Computed values

Formula & Symmetry & System & Method & Remark & Result & lab value \\
\hline
shandite-type Co3Sn2S2 & - & -3% biaxial strain in the (11-20) plane & PBEsol & - & net magnetization 0.12 μ_B/atom & unstrained Co3Sn2S2 (shandite, R-3m): saturation moment per atom 0.13 μB \\
YTiFe4 & F-43m & - & r2SCAN & doubtful & average DOS within approximately ±0.2 eV of the Fermi level 0.375 states/eV per atom; spin polarisation of the electronic states near the Fermi level -29.96 %; largest on-site spin moment 2.395 μB & - \\
B2NP & R3m & +0.8% uniaxial strain along [0001] & GFN1-xTB (tight binding) & - & V/N 9.0 Å3/atom & - \\
InSnPBr & R3m & - & rVV10 & - & mass density 5.110 g/cm³; mean nearest-neighbour (NN) spacing 2.895 Å; lattice parameter a 4.118 Å; c lattice constant 22.86 Å; average of the 6 shortest interatomic distances from the In site 3.041 Å & - \\
SiGe & P63/mmc & - & SCAN & doubtful: it includes the strain energy of another functional's geometry & total energy with respect to the P3m1 structure 403.4 meV atom⁻¹ & - \\
NbMoSSe3 & P3m1 & +1% biaxial strain in the (0001) plane, other dimensions held & GFN1-xTB (tight binding) & doubtful: it relaxed to a cell whose proportions differ from the given one's by over 8% & average DOS within approximately ±0.2 eV of the Fermi level 0.796 states/eV per atom; E(ε) − E(0) 1.743 meV atom⁻¹; mean in-plane normal stress in the tension-positive convention 1.361 GPa & - \\
2H beta-gallium monoselenide & - & - & LDA & - & formation energy from the elements -0.54 eV/atom & GaSe (phase not stated): formation enthalpy -35 kcal/mol, or -0.759 eV/atom (298 K, combustion calorimetry) \\
lead zirconate titanate 50/50 (Pb2ZrTiO6) & P4mm & +1.2% biaxial strain in the (001) plane & LDA & - & calculated E_gap 1.66 eV & - \\
WNb3Se7Te & P3m1 & -0.75% biaxial strain in the (0001) plane & GFN1-xTB (tight binding) & - & V/N 17.5 Å3/atom & - \\
MnSnAs & Fddd & - & PBE & - & net magnetization 0.82 μ_B/atom & - \\
TaNb4N5 & P-6m2 & - & revTPSS & doubtful: it includes the strain energy of another functional's geometry & formation energy from the elements -1.23 eV/atom & - \\
BaYbPBr & R3m & - & PBE & 4f levels left out & calculated minimum direct energy gap 1.454 eV & - \\
Sr2HfMnO6 & P4/mmm & - & CHGNet 0.3.0 (machine-learned potential) & not the ground state & bulk elastic modulus 133 GPa & - \\
Zr3Se4Te2 & P3m1 & - & PET-OMAD-S (machine-learned potential) & doubtful: it includes the strain energy of another functional's geometry & formation energy from the elements -1.17 eV/atom & - \\
Hf2ZrS6 & R-3 & +2% biaxial strain in the (0001) plane, other dimensions held & PBE+D3(BJ) & - & E(ε) − E(0) 8.492 meV atom⁻¹; mean in-plane normal stress in the tension-positive convention 3.142 GPa & - \\
GaAl2NP2 & P3m1 & - & PBE0 & - & calculated minimum direct energy gap 1.510 eV & - \\
MnMg4S5 & P3m1 & - & PBE & - & mass density 2.267 g/cm³; mean nearest-neighbour (NN) spacing 2.452 Å; lattice parameter a 4.044 Å; c lattice constant 32.33 Å; average of the 4 shortest interatomic distances from the Mg site 2.464 Å & - \\
copper (Cu) & - & - & PBEsol & doubtful & Voigt–Reuss–Hill shear modulus 61.72 GPa; VRH Young's modulus 166.0 GPa; elastic modulus C11 220.6 GPa; elastic modulus C12 157.5 GPa; elastic modulus C44 96.52 GPa; polycrystalline Poisson's ratio ν (Hill average) 0.345 & shear modulus 46 GPa (99.90% pure), Young's modulus 120 GPa (fcc), C11 168.4 GPa (single crystal, 300 K, adiabatic), C12 123.9 GPa (single crystal, 293 K, adiabatic), C44 75.4 GPa (cubic, single crystal, 298 K), Poisson's ratio 0.35 (298 K) \\
BaSrBi & Imm2 & -1.2% biaxial strain in the (100) plane & PBE & - & V/N 42.6 Å3/atom & - \\
B3N2P & P-6m2 & - & HSEsol & - & calculated minimum direct energy gap 0.305 eV & - \\
Sr2NbSnO6 & P4/mmm & - & MACE-MPA-0 (machine-learned potential) & - & elastic modulus C44 59.09 GPa; polycrystalline Poisson's ratio ν (Hill average) 0.269; vL (polycrystal) 6.288 km/s; S-wave velocity of the polycrystalline material 3.534 km/s; Debye temperature derived from elastic moduli 487.0 K & - \\
MoRuSi & F-43m & - & LDA & - & formation energy from the elements -0.24 eV/atom & - \\
cerussite (lead(II) carbonate) & Pnma & +2% biaxial strain in the (001) plane & r2SCAN+rVV10 & - & average electron effective mass 0.67 m_0 & - \\
LiPtF6 & R-3 & +0.5% uniaxial strain along [0001] & PBE & - & V/N 13.2 Å3/atom & - \\